compound	space group	method	result	experimental value
Na3As-type lithium phosphide	-	r2SCAN meta-GGA	net spin moment 0.00 μB per atom	-
LaHfSbO6	P-6c2	r2SCAN meta-GGA	mass per unit volume 6.81 g/cm^3; signed distance to the hull of all other phases (positive above) 44 meV/atom; cohesive energy Ec 6.26 eV/atom	-
monoclinic sodium iron oxide (Na2Fe3O6)	#12	r2SCAN meta-GGA	net spin moment 0.00 μB per atom	-
beta-manganese(II) selenide	-	HSE06 hybrid DFT	volume per atom 25.8 Å3/atom	volume = 24.64 Å³/atom (diffraction)